When a neutral Cu monovacancy (site 3 of 4) in AgCu7O4 (space group P2/m, monoclinic) (24-atom cell, from the pure elements) is calculated with DFT-PBEsol, the formation energy is 0.52 eV. When GaAlBi2 (space group P3m1) is calculated with DFT-PBEsol, the formation energy is 0.10 eV per atom. When the (10-10) surface of silicon carbide (SiC) (space group P63/mmc, hexagonal) (9.9 Å film) is calculated with PBE+D3, the density of states within about 0.2 eV of the Fermi level is 0.432 states/eV per atom. We ran DFT-PBEsol on ZrTiSi2 (space group P21/m) and found that its lattice constant a is 5.140 Å, its lattice constant b is 3.696 Å, its lattice constant c is 6.737 Å, its density is 5.069 g/cm³, its mean distance to the nearest neighbour is 2.529 Å and its β of the conventional cell is 91.25 °. When CdZnO2 (space group R3m, rhombohedral) is calculated with SevenNet-0 (machine-learned potential), the formation energy is -1.21 eV per atom. We ran DFT (LDA) on MgZnSe2 (space group P3m1) and found that its static dielectric constant is 8.7. When HfGeSi2O8 (space group C222, orthorhombic) is calculated with DFT-PBE (remark: doubtful: it includes the strain energy of another functional's geometry), the formation energy is -2.36 eV per atom. When schreibersite (triiron phosphide) is calculated with DFT-HSE06, the largest spin moment on one atom is 3.015 μB. In experiments on it, the ordered moment is 2.12 μB (for Fe, neutron diffraction). When Zn4S3Se (space group P3m1, trigonal) is calculated with DFT-PBEsol, the lattice constant a is 3.835 Å, the lattice constant c is 12.57 Å, the density is 4.530 g/cm³, the mean distance to the nearest neighbour is 2.334 Å and the shortest distance between two atoms is 2.317 Å. When a Bi-for-Sn substitution in SnMoSe4 (space group P-6m2, hexagonal) (1 in 4) is calculated with DFT-r2SCAN, the density of states within about 0.4 eV of the Fermi level is 0.325 states/eV per atom. When Zn substituting for Cd in Li2CdGeSe4 (space group I-42m) (1 in 5) is calculated with DFT-r2SCAN, the lattice constant a is 5.752 Å, the lattice constant c is 11.72 Å, the mean distance from the doped site to its 4 nearest neighbours is 2.492 Å and the change in volume per atom is -1.236 %. We ran DFT (LDA) on the (001) surface of SnOS (space group P213) (11.5 Å film) and found that its electron affinity is 5.49 eV. We ran DFT-PBE on the (100) surface of Al2SeS (space group Pmn21) (5.6 Å film) and found that its ionization potential is 5.02 eV. We ran DFT-r2SCAN on the chalcopyrite zinc tin antimonide(110) surface (4.4 Å film) and found that its electron affinity is 4.31 eV. We ran DFT-HSE06 on neutral antisite Y on the Nb sublattice (6-fold site) in YScNb2O8 (space group P2, monoclinic) (24-atom cell) and found that its computed widest gap near the Fermi level is 2.790 eV, its computed gap between filled and empty levels is 0.598 eV, its net spin moment of the cell is 2 μB and its largest spin moment on one atom is 0.382 μB. When TaRuN (space group P4/nmm, tetragonal) is calculated with DFT-PBE, the lattice constant a is 3.023 Å and the lattice constant c is 7.981 Å.